CsHgSbSe3 (Cmcm): theory against experiment

Band gap. Calculations give 0.66 eV with r2SCAN+rVV10, 0.71 eV with r²SCAN and 0.97 eV with HSE06. Experiment gives 1.6 eV (powder, diffuse reflectance).